Volume: calculated and measured

HfGa (Pbcm)
- calculated, r²SCAN: 18.28 Å³/atom
- experiment: 18.35 Å³/atom (diffraction)

K2Pt(CN)4I2 (P21/c)
- calculated, r²SCAN: 22.07 Å³/atom
- experiment: 21.68 Å³/atom (diffraction)

C2ONSF (Pca21)
- calculated, r2SCAN+rVV10: 15.48 Å³/atom
- calculated, r2SCAN+D4: 16.01 Å³/atom
- experiment: 16.83 Å³/atom (diffraction)

CsSbSe2 (P21/c)
- calculated, GGA-PBEsol: 34.64 Å³/atom
- calculated, HSE: 37.55 Å³/atom
- calculated, r²SCAN: 36.89 Å³/atom
- experiment: 35.65 Å³/atom (diffraction)